DFT results

When trigonal Al4P2AsSb (No. 156) is calculated with DFT (PBEsol), the frequency of the lowest Γ-point optical mode (negative values denote imaginary frequencies) is 45.96 cm^-1.

When hexagonal PdSi (palladium monosilicide) (No. 194) (at 3 GPa) is calculated with OFR2, the atomic volume is 15.2 Å3/atom. As measured, PdSi (Pnma) at ambient pressure has a volume of 14.51 Å³/atom (diffraction).

When Pb3ZrTiSnO9 (Cm) is calculated with hybrid DFT (HSE06), the calculated minimum direct band gap is 4.042 eV.

When LaInSe3 (R3m) is calculated with rev-vdW-DF2, the atomic volume is 31.1 Å3/atom.

When tetragonal InAl2 (No. 139) is calculated with DFT (PBEsol) (remark: without LO-TO splitting), the highest-frequency Γ mode without LO–TO splitting is 262 cm^-1.

We ran DFT (r2SCAN) on orthorhombic V3GeN (No. 63) and found that its largest V–ligand distance in the first coordination shell is 2.014 Å.

When monoclinic ScGa2AlN4 (No. 6) (at 4 GPa) is calculated with PBE0, the calculated minimum direct band gap is 4.880 eV.

We ran DFT-LDA on MgSnN2 (R-3m) and found that its harmonic average of the effective mass of holes over crystal directions is 0.982 m0.

When orthorhombic Zr2BAs (No. 63) is calculated with DFT (PBEsol), the electronic DOS in a window of about ±0.2 eV centered on the Fermi energy is 0.399 states/eV per atom, the modulus of rigidity (Hill average) is 95.98 GPa, the E_Hill is 234.3 GPa, the Poisson's ratio (Hill) is 0.221, the isotropic aggregate V_P is 6.264 km/s and the speed of sound (shear waves, polycrystal) is 3.749 km/s.

We ran HSEsol on tetragonal ordered InP0.5Sb0.5 (No. 115) (at 6 GPa) and found that its calculated bandgap energy is 0.00 eV.

We ran DFT (PBEsol) on monoclinic CoCuInSb (No. 10) (+1.6% uniaxial strain along [010]) and found that its atomic volume is 17.3 Å3/atom.

We ran MACE-MPA-0 (machine-learned potential) on rhombohedral Ba3Bi2 (No. 167) and found that its enthalpy of formation is -0.84 eV per atom.

When tetragonal Pd2CuAl (No. 123) is calculated with DFT (PBEsol), the atomic volume is 13.4 Å3/atom.

We ran DFT (PBEsol) on tetragonal Sc2HfZr3Zn6 (No. 107) (+1% biaxial strain in the (001) plane) and found that its atomic volume is 17.8 Å3/atom.

When trigonal Ni4Cu5Ru3 (No. 156) is calculated with DFT (r2SCAN), the electronic DOS in a window of about ±0.4 eV centered on the Fermi energy is 0.830 states/eV per atom, the spin polarization P close to the Fermi level is -38.88 % and the maximum local spin moment is 1.447 μ_B.

We ran OFR2 on orthorhombic TiCl2 (titanium dichloride) (No. 42) (-0.5% biaxial strain in the (010) plane) (remark: doubtful) and found that its harmonic average of the effective mass of holes over crystal directions is 0.891 m0.

We ran DFT-LDA on C9H14Br6N2O4 (P21) (on the lattice of C9H14Cl6N2O4) (remark: doubtful) and found that its harmonic average of the effective mass of holes over crystal directions is 6.190 m0.

When ZrSnS4 (C2/m) (on the lattice of ZrTiS4) is calculated with r2SCAN+rVV10, the calculated bandgap energy is 0.31 eV.

When orthorhombic SrZrO3 (strontium zirconate) (No. 63) is calculated with WC, the calculated bandgap energy is 3.42 eV.

When Cu2HgSnS2Te2 (Fmm2) is calculated with SCAN+rVV10, the enthalpy of formation is -0.22 eV per atom.

When tetragonal RuCo4 (No. 87) is calculated with rVV10+SOC, the electronic DOS in a window of about ±0.2 eV centered on the Fermi energy is 1.437 states/eV per atom, the maximum local spin moment is 0.834 μ_B and the largest absolute orbital contribution to an atom's magnetic moment is 0.035 μ_B.

We ran hybrid DFT (HSE06) on monoclinic AuCoS2 (No. 13) and found that its atomic volume is 16.6 Å3/atom.

When monoclinic Hf3Zr3S2Se10 (No. 8) is calculated with rev-vdW-DF2, the enthalpy of formation is -1.42 eV per atom.

We ran DFT (PBEsol) on tetragonal AuAg (No. 141) (started as Fddd) and found that its bulk modulus B_0 is 146 GPa.